NaAsS₂ in Pm | WC | calculated band gap: 0.58 eV; vs lab value: NaAsS2 (P21/c): band gap = 2.23 eV